Simulation summary

compound & symmetry & theory & remark & result & measured \\
\hline
RbCoO2 & #15 & r²SCAN+U & - & max. atomic moment 2.70 Bohr magnetons; spontaneous magnetization 0.00 T; energetic preference for ferromagnetism over the lowest-lying alternative ordering -201 meV per magnetic atom & - \\
bracewellite (CrO(OH)) & - & r2SCAN & - & max. atomic moment 2.37 Bohr magnetons; spontaneous magnetization 0.00 T; energetic preference for ferromagnetism over the lowest-lying alternative ordering -7 meV per magnetic atom & - \\
Cs2CdMnF6 & #225 & r2SCAN & - & max. atomic moment 4.25 Bohr magnetons; spontaneous magnetization 0.00 T; energetic preference for ferromagnetism over the lowest-lying alternative ordering -4 meV per magnetic atom & - \\
Co2NiSi & #216 & r2SCAN & - & max. atomic moment 1.66 Bohr magnetons; spontaneous magnetization 0.96 T; absolute DOS spin polarization at EF 25 % & - \\
CuMn2Cl6 & C2/m & r²SCAN+U+rVV10 & - & max. atomic moment 4.38 Bohr magnetons; spontaneous magnetization 0.56 T; absolute DOS spin polarization at EF 100 %; energetic preference for ferromagnetism over the lowest-lying alternative ordering 42 meV per magnetic atom & - \\
Rb4Cr2I7Br2 & #6 & r²SCAN+U & the magnetic order is undecided & max. atomic moment 3.57 Bohr magnetons; spontaneous magnetization 0.00 T; energetic preference for ferromagnetism over the lowest-lying alternative ordering -1 meV per magnetic atom & - \\
ordered Cr2As0.75P0.25 & #99 & r2SCAN & - & max. atomic moment 3.26 Bohr magnetons; spontaneous magnetization 0.00 T; absolute DOS spin polarization at EF 4 % & - \\
TiVSn & #164 & PBE & - & max. atomic moment 1.67 Bohr magnetons; spontaneous magnetization 0.00 T; absolute DOS spin polarization at EF 0.0 %; energetic preference for ferromagnetism over the lowest-lying alternative ordering -58 meV per magnetic atom & - \\
Ca2PbIrO6 & #7 & r2SCAN & - & max. atomic moment 0.99 Bohr magnetons; spontaneous magnetization 0.00 T; energetic preference for ferromagnetism over the lowest-lying alternative ordering -107 meV per magnetic atom & - \\
FeCr3S6 & #148 & PBE & - & max. atomic moment 2.37 Bohr magnetons; spontaneous magnetization 0.15 T; energetic preference for ferromagnetism over the lowest-lying alternative ordering -51 meV per magnetic atom & - \\
Li3MnTaO5 & P-1 & r²SCAN+U & - & max. atomic moment 4.17 Bohr magnetons; spontaneous magnetization 0.00 T; energetic preference for ferromagnetism over the lowest-lying alternative ordering -18.6 meV per magnetic atom & - \\
OsSBr7 & #8 & r²SCAN+rVV10 & - & max. atomic moment 1.41 Bohr magnetons; spontaneous magnetization 0.00 T; energetic preference for ferromagnetism over the lowest-lying alternative ordering -43 meV per magnetic atom & - \\
MnCo3 & #194 & r2SCAN & - & max. atomic moment 3.37 Bohr magnetons; spontaneous magnetization 2.22 T; absolute DOS spin polarization at EF 71 %; energetic preference for ferromagnetism over the lowest-lying alternative ordering 38 meV per magnetic atom & Co0.75Mn0.25 (alloy, Fm-3m): ordered moment 0.6 μB (for Co, average moment), saturation moment per atom 0.5 μB (magnetisation) \\
Zr2TiPb & #225 & PBE & - & max. atomic moment 1.25 Bohr magnetons; spontaneous magnetization 0.25 T; absolute DOS spin polarization at EF 22 %; energetic preference for ferromagnetism over the lowest-lying alternative ordering 90.8 meV per magnetic atom & - \\
MnThI6 & #12 & r²SCAN+U & - & max. atomic moment 4.53 Bohr magnetons; spontaneous magnetization 0.00 T; energetic preference for ferromagnetism over the lowest-lying alternative ordering -1 meV per magnetic atom & - \\
TaMnSi & #62 & PBE & - & max. atomic moment 1.84 Bohr magnetons; spontaneous magnetization 0.53 T; absolute DOS spin polarization at EF 12 %; energetic preference for ferromagnetism over the lowest-lying alternative ordering 40 meV per magnetic atom & - \\
MgFe3V2O8 & C2/m & r2SCAN & the magnetic order is undecided & max. atomic moment 3.66 Bohr magnetons; spontaneous magnetization 0.06 T; absolute DOS spin polarization at EF 2 %; energetic preference for ferromagnetism over the lowest-lying alternative ordering -217 meV per magnetic atom & - \\
RbCoF4 & #63 & r²SCAN+U & - & max. atomic moment 3.07 Bohr magnetons; spontaneous magnetization 0.00 T; energetic preference for ferromagnetism over the lowest-lying alternative ordering -124 meV per magnetic atom & - \\
GdNi4Au & #216 & r2SCAN & - & max. atomic moment 7.10 Bohr magnetons; spontaneous magnetization 0.77 T; absolute DOS spin polarization at EF 74 % & - \\
Li2NiCoO4 & #74 & r2SCAN & the magnetic order is undecided & max. atomic moment 0.93 Bohr magnetons; spontaneous magnetization 0.18 T; absolute DOS spin polarization at EF 100 %; energetic preference for ferromagnetism over the lowest-lying alternative ordering 2.4 meV per magnetic atom & - \\
YbFeGe & #12 & r2SCAN & - & max. atomic moment 2.77 Bohr magnetons; spontaneous magnetization 0.00 T; absolute DOS spin polarization at EF 0.0 %; energetic preference for ferromagnetism over the lowest-lying alternative ordering -14 meV per magnetic atom & - \\
LaCrN2 & #129 & r2SCAN & - & max. atomic moment 2.24 Bohr magnetons; spontaneous magnetization 0.00 T; absolute DOS spin polarization at EF 0.0 %; energetic preference for ferromagnetism over the lowest-lying alternative ordering -8.6 meV per magnetic atom & - \\
MnGa2 & #65 & r²SCAN+rVV10 & - & max. atomic moment 3.55 Bohr magnetons; spontaneous magnetization 0.00 T; absolute DOS spin polarization at EF 0.0 %; energetic preference for ferromagnetism over the lowest-lying alternative ordering -32.8 meV per magnetic atom & - \\
NiTa2O6 & P21/c & r²SCAN+U & the magnetic order is undecided & max. atomic moment 1.70 Bohr magnetons; spontaneous magnetization 0.23 T; energetic preference for ferromagnetism over the lowest-lying alternative ordering 0.0 meV per magnetic atom & NiTa2O6 (P42/mnm): ordered moment 1.93 μB (for Ni, at 2 K, by neutron diffraction, on a powder) \\
Li4Ni3Mn3O10 & #2 & r²SCAN+rVV10 & - & max. atomic moment 3.22 Bohr magnetons; spontaneous magnetization 0.47 T; energetic preference for ferromagnetism over the lowest-lying alternative ordering -63 meV per magnetic atom & - \\
Mn2F5 & #63 & r²SCAN+U & - & max. atomic moment 4.07 Bohr magnetons; spontaneous magnetization 0.00 T; energetic preference for ferromagnetism over the lowest-lying alternative ordering -8 meV per magnetic atom & - \\
BaNiN & #63 & r²SCAN+rVV10 & - & max. atomic moment 0.47 Bohr magnetons; spontaneous magnetization 0.00 T; absolute DOS spin polarization at EF 0.0 %; energetic preference for ferromagnetism over the lowest-lying alternative ordering -26 meV per magnetic atom & - \\
Mn2VO4 & Imma & r2SCAN & - & max. atomic moment 3.90 Bohr magnetons; spontaneous magnetization 0.00 T; energetic preference for ferromagnetism over the lowest-lying alternative ordering -45 meV per magnetic atom & - \\
La3MnON4 & #140 & PBE & - & max. atomic moment 1.11 Bohr magnetons; spontaneous magnetization 0.00 T; absolute DOS spin polarization at EF 0.0 %; energetic preference for ferromagnetism over the lowest-lying alternative ordering -38 meV per magnetic atom & - \\
Ti8Ru3Si5 & I422 & r2SCAN & the magnetic order is undecided & max. atomic moment 0.11 Bohr magnetons; spontaneous magnetization 0.06 T; absolute DOS spin polarization at EF 16 %; energetic preference for ferromagnetism over the lowest-lying alternative ordering 2 meV per magnetic atom & - \\
NbV2Co3Sb3 & #44 & PBE & - & max. atomic moment 1.44 Bohr magnetons; spontaneous magnetization 0.23 T; absolute DOS spin polarization at EF 100 %; energetic preference for ferromagnetism over the lowest-lying alternative ordering 37 meV per magnetic atom & - \\
AcCrS3 & #62 & r2SCAN & the magnetic order is undecided & max. atomic moment 2.79 Bohr magnetons; spontaneous magnetization 0.00 T; energetic preference for ferromagnetism over the lowest-lying alternative ordering 0.0 meV per magnetic atom & - \\